DFT results

Hg2Zn2MgTe5 (Imm2) by DFT-HSE06 => calculated band gap 1.26 eV
AlGa4Sb5 (R3m) by DFT-PBEsol => shear modulus (Hill average) 30.84 GPa, Young's modulus (Hill average) 77.27 GPa, elastic constant C11 98.32 GPa, elastic constant C12 31.66 GPa, elastic constant C13 25.97 GPa
InLuSi2O7 (C2) by DFT-PBEsol => calculated band gap 3.47 eV
Ga3IrSr (I4mm) by DFT-r2SCAN => formation energy -0.56 eV per atom
AlGa3B3N7 (R3m) by PET-OMAD-S (machine-learned potential) => bulk modulus 233 GPa
YWN3 (R3c) by DFT-PBEsol => calculated smallest direct gap 1.560 eV
BiRbFr2H2F4 (I4/mmm) by DFT-HSE06 => formation energy -1.72 eV per atom
CuPt2W (Pmmm) by r2SCAN+D3(BJ)-ATM => density of states within about 0.2 eV of the Fermi level 0.620 states/eV per atom, mean Fermi velocity 5.153 10⁵ m/s
hexagonal-diamond germanium (P63/mmc), -2% [1-100] uniaxial strain by optB88-vdW => calculated band gap 0.00 eV
InLa2Zn3Al4 (P-4m2) by DFT-PBEsol => lowest optical phonon at the zone centre (negative if imaginary) 71.99 cm⁻¹, resistivity from phonons at 300 K (in the basal plane) 15.13 μΩ cm, resistivity from phonons at 300 K (along c) 35.60 μΩ cm, electron-phonon coupling constant λ 0.230, electrons' mean free path at 300 K 14.59 nm
niobium diphosphide (NbP2) (C2/m), +2.4% [010] uniaxial strain by PET-OMat-S (machine-learned potential) => volume 16.5 Å³ per atom
PdMoTi (P4/nmm), in the VMoPd lattice by DFT-PBEsol => density of states within about 0.2 eV of the Fermi level 0.620 states/eV per atom
CuSrO2 (Cmcm), (010) plane strained biaxially by -1% by DFT-HSE06 (remark: doubtful: a missing or small moment may come from starting with too little spin, or none) => calculated band gap 0.00 eV [lab value: CuSrO2 (Cmcm): optical gap 1.42 eV (roughly, for light polarised along the Cu–O chains, at 300 K, by optical absorption and photoreflectance, on a single crystal)]
BaCaZnBi2 (Cmc21) by PET-OMAD-S+D3(BJ) (machine-learned potential) => shear modulus (Hill average) 23.85 GPa, Young's modulus (Hill average) 59.35 GPa, Poisson's ratio (Hill average) 0.244, longitudinal speed of sound in a polycrystal 3.111 km/s, transverse speed of sound in a polycrystal 1.810 km/s, elastic Debye temperature 192.1 K
CdBe5Te6 (P31m) by TPSS (remark: doubtful: it includes the strain energy of another functional's geometry) => formation energy -0.35 eV per atom
Al3Ag (Pmmm) by PET-OMAD-S (machine-learned potential) => volume 16.3 Å³ per atom